We ran GGA-PBE on Zn7Ni9Sb8 (Fm-3m) and found that its V/N is 16.8 Å3/atom.
We ran GGA-PBEsol on Ge3SSe2 (Immm) and found that its V/N is 20.7 Å3/atom.
When YLi2Te2F (Cmmm) is calculated with GGA-PBE, the V/N is 27.3 Å3/atom.
When AgCo3 (P-6m2) is calculated with GGA-PBEsol, the V/N is 12.0 Å3/atom.
When Mn2NiPdSb2 (R3m) is calculated with PET-OMat-S (machine-learned potential), the V/N is 18.7 Å3/atom.
We ran GGA-PBEsol on TiCsICl2 (P4/mmm) (uniaxially strained by -2.25% along [100]) and found that its V/N is 29.1 Å3/atom.
We ran GGA-PBEsol on Fe2BaPAs (I4mm) (uniaxially strained by +1.2% along [110]) and found that its V/N is 18.1 Å3/atom.
We ran GGA-PBE on ZrTiN2 (P3m1) and found that its V/N is 10.9 Å3/atom.
We ran MACE-MPA-0 (machine-learned potential) on OsNa4N2S (P4/mmm) and found that its V/N is 17.2 Å3/atom.
We ran PET-OMat-S+D3(BJ) (machine-learned potential) on VTaSe5 (Pm) (+1% (001) biaxial strain) and found that its V/N is 27.8 Å3/atom.
Experimentally, MnS (F-43m) at ambient pressure has a volume of 21.95 Å³/atom (diffraction). We ran GGA-PBEsol on MnS (manganese sulfide) (P4/nmm) (under an applied pressure of 2 GPa) and found that its V/N is 15.6 Å3/atom.
Experimentally, unstrained CdTe (F-43m) has a volume of 34.01 Å³/atom (diffraction). We ran SCAN on zinc-blende CdTe (F-43m) (-0.5% uniaxial strain along [001]) and found that its V/N is 34.4 Å3/atom.
We ran MACE-MPA-0 (machine-learned potential) on NbTaNa2O6 (Pm) (remark: doubtful) and found that its V/N is 12.9 Å3/atom.
When Ga5P2As3 (Imm2) is calculated with GFN1-xTB (tight binding), the V/N is 23.3 Å3/atom.
When HfMoCN (R3m) is calculated with GGA-PBE, the V/N is 11.2 Å3/atom.
Measurements on MnZn3 (Pm-3m) find a volume of 14.38 Å³/atom (diffraction). We ran LDA on MnZn3 (Pm-3m) (remark: not the ground state) and found that its V/N is 12.2 Å3/atom.
We ran WC on Al3Cu (P4/mmm) and found that its V/N is 14.7 Å3/atom.
We ran MACE-MPA-0+D3(BJ) (machine-learned potential) on TlSbO2 (P4mm) (-1.5% (001) biaxial strain) (remark: doubtful: it relaxed to a cell whose proportions differ from the given one's by over 8%) and found that its V/N is 19.6 Å3/atom.
We ran PET-OMAD-S (machine-learned potential) on Sn3Sr2BaO9 (P4/mmm) and found that its V/N is 13.6 Å3/atom.
In experiments on Os (P63/mmc), the volume is 13.99 Å³/atom (diffraction). We ran GGA-PBE on hcp osmium and found that its V/N is 14.3 Å3/atom.
In the lab, SiC (R3m) shows a volume of 10.33 Å³/atom (diffraction). We ran SevenNet-l3i5 (machine-learned potential) on SiC (P3m1) and found that its V/N is 11.0 Å3/atom.
When Ta2NbCN2 (Pm) is calculated with GGA-PBE, the V/N is 11.8 Å3/atom.
Measurements on unstrained Ge (Fd-3m) find a volume of 22.64 Å³/atom (298 K, diffraction). We ran PET-OMAD-S (machine-learned potential) on 4H-germanium (+2% (0001) biaxial strain) and found that its V/N is 23.5 Å3/atom.
When CoLi2GeO4 (P2/m) is calculated with rigid-ion Morse (force field), the V/N is 9.0 Å3/atom.
In the lab, TiH2 (Fm-3m) at ambient pressure shows a volume of 7.25 Å³/atom (diffraction). When fluorite-type titanium hydride (under an applied pressure of 1.5 GPa) is calculated with GGA-PBE, the V/N is 7.1 Å3/atom.
In experiments on Sn (Fd-3m), the volume is 34.19 Å³/atom (diffraction). When alpha-Sn (Fd-3m) is calculated with MACE-MPA-0 (machine-learned potential), the V/N is 35.8 Å3/atom.
Experiment gives unstrained ZnS (4-layer polytype, P63mc) a volume of 19.81 Å³/atom (diffraction). When 4H-zinc sulfide (+0.5% (0001) biaxial strain) is calculated with GGA-PBE, the V/N is 20.7 Å3/atom.
We ran r²SCAN on V2H (C222) and found that its V/N is 9.7 Å3/atom.
When Ga3InTe4 (P3m1) is calculated with PBE+D3(BJ), the V/N is 31.1 Å3/atom.
When HgCdS2 (P3m1) (-1.2% (10-10) biaxial strain) is calculated with GGA-PBEsol, the V/N is 24.9 Å3/atom.
We ran r²SCAN on GaCu2ScO4 (P-3m1) (+1.5% (0001) biaxial strain) and found that its V/N is 12.1 Å3/atom.
We ran GGA-PBEsol on NbZrHf2N4 (Cmmm) and found that its V/N is 11.3 Å3/atom.